PBEsol predicts that Ti2W2C3 (titanium tungsten carbide) (Imm2, No. 44) has a ΘD (elastic) of 604.8 K.
HISS+SOC gives ε-MoO3 (+1.5% [001] uniaxial strain, lateral dimensions fixed) a calculated band gap of 3.9 eV. When unstrained MoO3 (orthorhombic alpha-MoO3, Pnma) is measured, the band gap is 3.2 eV.
PBEsol predicts that Al (Fm-3m, No. 225) (ε_[111] = -2.4%, uniaxial) (remark: doubtful: the cell may not be fully relaxed) has a bulk resistivity at room temperature of 2 micro-ohm cm. Experiment gives unstrained Al (fcc, Fm-3m) a resistivity of 2.7 μΩ cm (bulk).
PBEsol gives MgCd2Hg2Te5 (R3m) (+1% biaxial strain in the (0001) plane) (remark: doubtful: the gap is so narrow that the bands may be crossed or inverted) a calculated band gap of 0.0 eV.
LDA predicts that CuAu-ordered CuInS2 has a calculated band gap of 0.2 eV. In the lab, CuInS2 (chalcopyrite) shows a band gap of 1.5 eV (direct, rounded value).
r²SCAN0 gives scheelite-type NaBiW2O8 (I-4, No. 82) a calculated smallest direct gap of 5.873 eV. Experiment gives NaBiW2O8 (alloy, I41/a) a band gap of 3.47 eV (optical absorption).
r2SCAN predicts that YGe3 (yttrium germanide) (Cmcm, No. 63) (+2.4% biaxial (010) strain at constant perpendicular cell length) (remark: without LO-TO splitting) has a highest phonon wavenumber at q = 0 (without LO–TO splitting) of 250 cm^-1.
HSE06 gives Ti2Ta3VC4 (titanium tantalum vanadium carbide) (C2, No. 5) an enthalpy of formation of -0.8 eV per atom.
PBEsol on HSE06 bands + SOC gives YGaN2 (yttrium gallium nitride) (P-4m2, No. 115) (ε_[100] = +0.5%, uniaxial) a hole mobility μh at room temperature (averaged over directions) of 42.54 cm²/Vs, a hole mobility along the stress direction at room temperature of 32.20 cm²/Vs and a mean transverse hole mobility μh (⊥ loading axis, T = 300 K) of 47.71 cm²/Vs.
PBEsol gives intermetallic TaAu3 (I4/mmm, No. 139) an enthalpy of formation of 0.0 eV per atom.
r2SCAN gives Mg2Si (magnesium silicide) (P-62m, No. 189) a DOS within ~0.2 eV of EF of 0.196 states/eV per atom.
r2SCAN predicts that intermetallic NbVPt3Zn (I4/mmm, No. 139) has a ρ of 14.85 g/cm³, a mean nearest-neighbour (NN) spacing of 2.727 angstrom, an a-axis lattice constant of 3.923 angstrom, a cell parameter along the c axis of 23.09 angstrom, a mean V–neighbor distance (12 nearest neighbors) of 2.774 angstrom and a mean Nb–neighbor distance (12 nearest neighbors) of 2.774 angstrom.
r2SCAN gives YAuGe (yttrium gold germanide) (P6_3mc, No. 186) a lowest ω_opt(Γ) (< 0 if imaginary) of 67.19 cm^-1.
r2SCAN gives Zr2Cu3Si (zirconium copper silicide) (R-3m, No. 166) a direction-averaged ρλ of 15.25 10⁻¹⁶ Ω m², an in-plane ρλ product of 16.13 10⁻¹⁶ Ω m² and a ρλ figure of merit for c-axis transport of 13.76 10⁻¹⁶ Ω m².
LDA gives monoclinic H2CdO2 a ⟨ε∞⟩ of 3.582 and a directionally averaged long-wavelength refractive index of 1.893. As measured, H2CdO2 (P-3m1) has a refractive index of 1.7 (at 589 nm, along c).
BEEF-vdW predicts that KSbS2 (C2/c) has a volume per atom of 32 Å³/atom.
r2SCAN gives ZnS (zinc sulfide) (R3m, No. 160) (+4.5% biaxial (0001) strain at constant perpendicular cell length) (remark: without LO-TO splitting) a highest phonon wavenumber at q = 0 (without LO–TO splitting) of 315 cm^-1. Experimentally, unstrained ZnS (F-43m) has a highest zone-centre phonon of 276.9 cm⁻¹ (inelastic neutron scattering at room temperature).
HSE06 gives Ba2La4SO7 (R3m, No. 160) (+4.5% biaxial (0001) strain at constant perpendicular cell length) a calculated band gap of 4.4 eV.
PBEsol gives Ti3TaZn2 (P-3m1) (on the lattice of Ti3TaSn2) (remark: doubtful) a phonon-limited in-plane resistivity ρab at room temperature of 179.0 micro-ohm cm, a phonon-limited electrical resistivity ρc at room temperature of 148.9 micro-ohm cm, an electron-phonon coupling parameter of 1.041 and a 300 K electron mean free path of 0.905 nm.
PBEsol predicts that AgZn2InS4 (silver zinc indium sulfide) (I-42m, No. 121) has a hole effective mass (harmonic mean over directions) of 0.308 m_0, a G_VRH of 23.97 GPa, an isotropic Young's modulus in the Voigt–Reuss–Hill (VRH) scheme of 64.64 GPa, an elastic stiffness c11 of 88.73 GPa and an elastic stiffness c12 of 60.41 GPa.
rVV10 gives B2NSb (R3m) a calculated band gap of 0.0 eV.
r²SCAN+SOC gives Na2YBiSe4 (sodium yttrium bismuth selenide) (P2/m, No. 10) (lattice parameters set to Na2AcBiSe4 values) a calculated band gap of 1.4 eV.
r2SCAN gives LuTlSSe (P-6m2) an electron effective mass of 0.40 m_0.
rSCAN gives Cu2SnS3 (Imm2) a DOS within ~0.2 eV of EF of 0.042 states/eV per atom.
r2SCAN predicts that SrNb2S6 (strontium niobium sulfide) (C2/m, No. 12) (remark: without LO-TO splitting) has a highest phonon wavenumber at q = 0 (without LO–TO splitting) of 448 cm^-1.
PET-OMat-S (machine-learned potential) gives BaCrNiAs2 (barium chromium nickel arsenide) (I-4m2, No. 119) ((100) plane strained biaxially by +3.6%) a volume per atom of 22 Å³/atom.
SevenNet-l3i5 (machine-learned potential) gives Sn3Si7 (I-4m2) (-1.5% uniaxial strain along [110]) a volume per atom of 24 Å³/atom.
HISS gives Hg5S2Se3 (I-4m2, No. 119) a calculated smallest direct gap of 0.335 eV.
LDA gives InCl2Br (C2/m) an enthalpy of formation of -1.3 eV per atom.
TPSS predicts that intermetallic Nb3VW2 (P3m1, No. 156) (remark: doubtful: it includes the strain energy of another functional's geometry) has an energy relative to the composition-weighted average of V2W and Nb2W in their P-3m1 forms of 29.61 meV atom⁻¹.
PET-OMat-S (machine-learned potential) gives WPtNi (P4/nmm) (remark: without LO-TO splitting) a highest phonon wavenumber at q = 0 (without LO–TO splitting) of 242 cm^-1.
PBEsol predicts that Cu2CdSnS2Se2 (C2, No. 5) (+1.5% biaxial (001) strain at constant perpendicular cell length) (remark: without LO-TO splitting) has a highest phonon wavenumber at q = 0 (without LO–TO splitting) of 302 cm^-1.